Calculated properties

Measurements on Na3Sb (P63/mmc) find a band gap of 1.1 eV (hexagonal, n-type photocathode). PBE0 gives hexagonal Na3Sb in P63/mmc a calculated band gap of 1.72 eV.

r2SCAN meta-GGA gives InGa5As6 in P3m1 ([0001] axis strained by -3%, remaining dimensions unchanged) a lowest optical phonon at the zone centre (negative if imaginary) of 34.00 cm⁻¹.

LDA (VWN) gives bunsenite (NiO) (+2.4% (001) biaxial strain, out-of-plane dimension fixed) (remark: not the ground state; doubtful) a magnetic moment of 0.37 μB/atom.

r2SCAN meta-GGA gives As2GaN3 in P3m1 a volume of 16.3 Å³/atom.

r2SCAN meta-GGA predicts that Ru4SiPd in P-6m2 has a calculated band gap of 0.00 eV.

r²SCAN+D3(BJ) predicts that TiPtSe4 in P2/m (pressure: 8 GPa) has a lattice constant a of 5.398 Å, a lattice constant b of 3.576 Å, a lattice constant c of 5.927 Å, a density of 8.115 g/cm³ and a mean distance to the nearest neighbour of 2.501 Å.

DFT (PBE) predicts that YIn4N5 in R-3m has a calculated band gap of 0.57 eV.

PBEsol+U predicts that GdPtHgMg in F-43m (at 3 GPa) has a magnetic moment of 1.81 μB/atom.

DFT (PBEsol) gives ScTaO4 in P-4m2 (remark: doubtful) an electron effective mass of 0.64 m_e.

DFT (PBE) gives a 2D sheet of InGaSSe a calculated band gap of 1.34 eV.

When unstrained Nb2O5 (orthorhombic T-phase, Pbam) is measured, the band gap is 3.42 eV (powder, UV-vis spectroscopy). optB88-vdW gives Nb2O5 in P21/m (+2.4% uniaxial strain along [100], other dimensions held) a calculated smallest direct gap of 2.832 eV.

GW (G0W0@PBE) predicts that CdHgZnS3 in P3m1 has a calculated smallest direct gap of 1.158 eV.

DFT (PBEsol) gives VNbSe4 in P21/c (spins ferromagnetic) a magnetic moment of 0.26 μB/atom.

TPSS predicts that GeSi5C5Sn in P3m1 has a density of states within about 0.4 eV of the Fermi level of 0.142 states/eV per atom.

DFT (PBEsol) gives K2CuPCl6 in Fm-3m a shear modulus (Hill average) of 16.46 GPa, a Young's modulus (Hill average) of 43.54 GPa, an elastic constant C11 of 61.95 GPa, an elastic constant C12 of 30.49 GPa, an elastic constant C44 of 16.96 GPa and a Poisson's ratio (Hill average) of 0.323.

rVV10 predicts that Pb3HgO4 in P4/mmm has a volume of 17.7 Å³/atom.

r2SCAN meta-GGA predicts that SrZrPd4Si4 in P4mm has a calculated band gap of 0.00 eV.

DFT (PBE) gives Ta2AsP in Imm2 ([010] axis strained uniaxially by +1%) a volume of 16.8 Å³/atom.

vdW-DF-C09 gives Ba3Ti2SnO9 in Pmm2 (remark: doubtful: it includes the strain energy of another functional's geometry) a formation energy of -3.26 eV/atom.

DFT (PBEsol) gives MgNd in P4/mmm (ε_biax = +2% in the (001) plane) a lattice constant a of 3.905 Å, a lattice constant c of 3.824 Å, a density of 4.798 g/cm³, a mean distance to the nearest neighbour of 3.359 Å, a shortest distance from Mg to its first shell of neighbours of 3.359 Å and a longest distance from Mg to its first shell of neighbours of 3.359 Å.

When MnS (α, Fm-3m) is measured, the ordered moment is 5 μB (for Mn, 4.2 K). DFT-LDA gives MnS in P63/mmc a largest spin moment on one atom of 3.553 μB.

Measurements on CsPbI3 (Pm-3m) find a = 6.289 Å (cubic perovskite). DFT (PBEsol) predicts that α-CsPbI3 has a density of 4.871 g/cm³, a mean distance to the nearest neighbour of 3.391 Å, a lattice constant a of 6.263 Å and a mean distance from the Pb site to its 6 nearest neighbours of 3.132 Å.

HSE06@PBE gives double perovskite Ba2MgWO6 (ε_biax = +1.6% in the (001) plane) a calculated band gap of 4.58 eV.

Measurements on BN (P63mc) find a bulk modulus of 400 GPa (wurtzite, 300 K). DFT (PBEsol) predicts that w-BN in P6_3mc has a bulk modulus of 388 GPa.

PBEsol+SOC predicts that ScAuGe in P6_3mc (remark: doubtful: the average over energy may be far from the value at the Fermi level itself, and can even change the other way) has a density of states within about 0.2 eV of the Fermi level of 0.320 states/eV per atom.

MACE-MPA-0 (machine-learned potential) predicts that Pb2SnCrS6 in Amm2 has a lowest optical phonon at the zone centre (negative if imaginary) of -50.83 cm⁻¹.

As measured, Sb (R-3m) has a bulk modulus of 38.3 GPa (298 K, isothermal). PET-OMAD-S (machine-learned potential) predicts that rhombohedral Sb in R-3m has a bulk modulus of 38 GPa.

DFT (PBE) predicts that In5P4As in R3m (remark: without LO-TO splitting) has a highest zone-center phonon of 316 cm-1.

WC predicts that MnNiAl in P63/mmc has a calculated band gap of 0.00 eV.

HSEsol predicts that a 2D sheet of MoWS4 (uniaxially strained in-plane by +3%, normal to a shortest lattice vector) has an electron affinity of 4.24 eV.

DFT (PBEsol) predicts that Ta2HfSi6 in C222 (on the lattice of Ta2VSi6) has a mean distance to the nearest neighbour of 2.530 Å and a mean distance from the Hf site to its 10 nearest neighbours of 2.659 Å.

DFT (PBE) predicts that Al4AsSb3 in P3m1 (remark: doubtful: the gap is so narrow that the bands may be inverted) has an electron effective mass of 0.09 m_e.